PBEsol run on AuHO2, sheet, -0.75% uniaxial strain along a shortest lattice vector finished: computed lowest direct bandgap = 1.824 eV
HSE06@PBE run on Ga8Se7S (Cm) finished: computed lowest direct bandgap = 1.575 eV
optB88-vdW run on Ge3Si3N8 (R3), under biaxial strain of +2.4% in the (10-10) plane finished: computed lowest direct bandgap = 2.484 eV
AM05 run on HfWO5 (I4mm), lattice fixed to that of TiWO5 finished: computed lowest direct bandgap = 1.611 eV
rev-vdW-DF2 run on molybdenum disulphide (MoS2), two-dimensional (2D) nanosheet, both in-plane lattice constants changed by +0.5% finished: computed lowest direct bandgap = 1.699 eV
PBE run on LaYSc2O6 (P-6m2), +3% [1-100] uniaxial strain, lateral dimensions fixed finished: computed lowest direct bandgap = 3.126 eV
GW (G₀W₀@PBEsol) run on ReO3-type aluminium fluoride finished: computed lowest direct bandgap = 13.36 eV [lab value: AlF3 (R-3c): band gap = 11.0 eV (approximate value)]
HSEsol run on CdSn5S6 (Pm), under biaxial strain of -0.75% in the (010) plane finished: computed lowest direct bandgap = 1.183 eV
PBE0@PBE run on GeBi3SbTe7 (P3m1) (remark: doubtful: the step to a band edge, which was taken from another method's bands, may not hold here) finished: computed lowest direct bandgap = 1.013 eV
GLLB-SC run on LiC (Immm), under biaxial strain of +2.4% in the (001) plane finished: computed lowest direct bandgap = 6.035 eV
HSE03 run on wurtzite boron nitride finished: computed lowest direct bandgap = 9.701 eV [lab value: BN (hexagonal (h-BN), P63/mmc): smallest direct gap = 6.45 eV (film, doped, 300 K, photocurrent excitation spectroscopy)]
HSE06@PBE run on proustite (silver thioarsenite), [0001] axis strained uniaxially by +1.5% finished: computed lowest direct bandgap = 2.307 eV [lab value: unstrained Ag3AsS3 (R3c): smallest direct gap = 2.17 eV (optical absorption)]